| compound | symmetry | case | experimental value | theory | remark | result |
|---|---|---|---|---|---|---|
| CdGe2I6 | P-3m1 | +1.5% shear strain between [11-20] and [1-100] | - | DFT (LDA) | doubtful | me* 0.54 m0 |
| GaAl3Sr | Cmmm | - | - | PET-OMat-S (machine-learned potential) | - | mean atomic volume 21.9 Å³ per atom |
| HgPbSSe | Pmm2 | - | - | DFT (PBE) | - | mean atomic volume 28.2 Å³ per atom |
| ZrHfS2Se2 | P3m1 | - | - | DFT (LDA) | - | mean atomic volume 22.2 Å³ per atom |
| Ti4S5Se3 | P3m1 | P3m1 atomic arrangement with 15% mixed pairs | - | DFT (LDA) | doubtful: it includes the strain energy of another functional's geometry | energy per atom referenced to the P3m1-ordered phase with 25% unlike pairs -7.527 meV/atom |
| NaIn3 | Pm-3m | on the lattice of NaPb3 | - | DFT (PBEsol) | - | ħω_p (directional average) 7.906 eV; ρ0λ averaged over transport directions 9.069 10⁻¹⁶ Ω m² |
| InCu2Au | F-43m | - | - | SevenNet-l3i5 (machine-learned potential) | - | single-crystal elastic constant C11 89.77 GPa; single-crystal elastic constant C12 116.9 GPa; single-crystal elastic constant C44 12.91 GPa |
| NbScSr4O8 | C2/m | - | - | DFT (PBE) | - | calculated electronic band gap 2.40 eV |
| SnVSe4 | P-3m1 | (0001) biaxial strain, ε = -1.2% | - | PBE+D3(BJ) | - | magnetic moment 0.18 μ_B/atom |
| ZnHgSSe | R3m | (0001) biaxial strain, ε = +1% | - | CHGNet 0.3.0 (machine-learned potential) | - | lowest zone-center optical phonon frequency (negative if imaginary) 14.90 cm⁻¹ |
| Li3GeC2 | Imm2 | - | - | HSE06@PBE | - | calculated electronic band gap 1.64 eV |
| rock-salt RbBr | - | +2% (001) biaxial strain, out-of-plane dimension fixed | - | DFT (PBEsol) | - | hole effective mass mh* harmonically averaged over directions 1.414 m0; E(ε) − E(0) 3.228 meV/atom; average of the two in-plane principal stresses (tension taken as positive) 0.644 GPa |
| zinc-blende NbN | F-43m | - | NbN (B1 (NaCl), Fm-3m): density = 8.43 g/cm³ | DFT (PBE) | - | density 6.567 g/cm3; nearest-neighbor distance averaged over all atoms 2.063 Å; lattice constant a 4.764 Å; shortest interatomic distance involving Nb 2.063 Å |
| TaNb3Sb4 | Cm | - | - | DFT (PBEsol) | doubtful: it includes the strain energy of another functional's geometry | relative energy vs. Pmm2 ordering -0.385 meV/atom |
| BiSbO4 | Cmmm | - | BiSbO4 (C2/c): highest zone-centre phonon = 783 cm⁻¹ (powder, Raman) | SevenNet-l3i5 (machine-learned potential) | without LO-TO splitting | highest-frequency Γ mode without LO–TO splitting 672 cm⁻¹ |
| Mn2Cr2C | P4/mmm | - | - | vdW-DF | - | mean atomic volume 10.9 Å³ per atom |